Computed values

At the LAK level, a SiGeO4(010) slab [Cmmm] (d_slab = 12.4 Å) shows an IP of 8.19 eV. According to r2SCAN+rVV10, a two-dimensional (2D) nanosheet of As2Se3 [R-3m] (2 monolayers) has an IP of 5.28 eV. According to PBE+D3(BJ), an AlInPSb(11-20) slab [R3m] (d_slab = 4.3 Å) has an IP of 5.31 eV. According to HSE06@PBE, a MgCaF4(010) slab [Cmmm] (d_slab = 3.6 Å) has an IP of 8.60 eV. According to hybrid DFT (HSE06), a two-dimensional (2D) nanosheet of 3R-MoS2 [R3m] (2 monolayers) (remark: doubtful) has an IP of 5.76 eV. Experimentally, MoS2 (2H monolayer, P63/mmc) has an ionisation energy of 6.02 eV (monolayer, UPS). According to HSEsol, the (0001) surface of Rh2S3 [R-3c] (10.6 Å film) has an IP of 5.85 eV. According to PBE+D3(BJ), a MgK2H2F2(001) slab [I4/mmm] (d_slab = 13.3 Å) has an IP of 4.08 eV. According to DFT (r2SCAN), the (110) surface of AlN [F-43m] (12.4 Å film) has an IP of 5.84 eV. Measurements on AlN (P63mc) find an ionisation energy of 9.5 eV (air-exposed epitaxial film, unchanged after sputter and anneal, synchrotron ARUPS). According to WC, an Al2Ga2P3As(010) slab [Cm] (d_slab = 7.8 Å) has an IP of 5.47 eV. According to HSE06@PBE, a LiAgS(100) slab [Cmcm] (d_slab = 9.0 Å) (remark: doubtful: the step to a band edge, which was taken from another method's bands, may not hold here) has an IP of 5.79 eV. According to HSE06@PBE, a two-dimensional (2D) nanosheet of Si2Ge2H (outermost H replaced by F) has an IP of 7.00 eV. According to DFT-PBE, an In2ScN3(100) slab [Cmc21] (d_slab = 5.3 Å) has an IP of 5.09 eV. At the HSE06@PBE level, the (100) surface of GeSi3 [Pmn21] (5.9 Å film, hydrogen-capped) shows an IP of 5.53 eV. According to DFT-PBEsol, a two-dimensional (2D) nanosheet of Sn2Pb2Se3S (remark: doubtful) has an IP of 4.05 eV. According to DFT-PBEsol, an Al3NPAs(010) slab [Imm2] (d_slab = 7.4 Å) has an IP of 4.74 eV. According to DFT-PBEsol, the (010) surface of AlBP2 [Cm] (6.6 Å film) has an IP of 5.25 eV. At the DFT-PBEsol level, a Ta2MgO6(001) slab [P42/mnm] (d_slab = 9.2 Å) shows an IP of 7.60 eV. According to DFT-PBEsol, a ZnMgO2(11-20) slab [R3m] (d_slab = 8.1 Å) has an IP of 5.54 eV. According to r2SCAN+rVV10, an AlGa4As4Sb(010) slab [Cm] (d_slab = 6.1 Å) has an IP of 5.21 eV. According to DFT-PBE, the (11-20) surface of wurtzite MgO [P63mc] (6.6 Å film) has an IP of 5.67 eV. In the lab, MgO (Fm-3m) shows an ionisation energy of 6.7 eV (MIES). According to DFT (r2SCAN), a (110) slab of griceite (LiF) (d_slab = 7.2 Å) has an IP of 7.52 eV. Measurements on LiF (Fm-3m) find an ionisation energy of 12 eV (approximate value, top of F 2p valence band). According to DFT-PBEsol, a zinc-blende CdTe(110) slab (d_slab = 18.4 Å) has an IP of 5.23 eV. Experimentally, the (110) surface of CdTe (F-43m) has an ionisation energy of 5.8 eV ((110) face). At the revPBE level, a hexagonal Y2O3(11-20) slab [P-3m1] (d_slab = 11.0 Å) shows an IP of 4.16 eV. At the DFT-PBE level, a two-dimensional (2D) nanosheet of GeP shows an IP of 5.88 eV. At the DFT-PBE level, the (110) surface of ZnCl2 [I-42d] (10.3 Å film) shows an IP of 7.71 eV. At the DFT-PBEsol level, a HfCs2Cl6(111) slab [Fm-3m] (d_slab = 17.9 Å) shows an IP of 6.81 eV. At the DFT (r2SCAN) level, a (010) slab of herzenbergite (SnS) (d_slab = 4.0 Å) shows an IP of 5.23 eV. As measured, SnS (Pnma) has an ionisation energy of 4.71 eV (single crystal, 300 K, XPS). According to DFT-PBEsol, an In2CS(11-20) slab [R3m] (d_slab = 7.6 Å) has an IP of 4.96 eV. According to DFT-PBEsol, the (11-20) surface of Mg3P2 [P-3m1] (12.4 Å film) has an IP of 4.32 eV. According to DFT (LDA), a Si2N2O(110) slab [Cmc21] (d_slab = 4.7 Å) has an IP of 7.03 eV. At the DFT-PBE level, a GaIn2P2As(11-20) slab [P3m1] (d_slab = 8.2 Å) shows an IP of 5.13 eV. At the DFT (LDA) level, an InLiO2(11-20) slab [R-3m] (d_slab = 9.5 Å) shows an IP of 5.81 eV.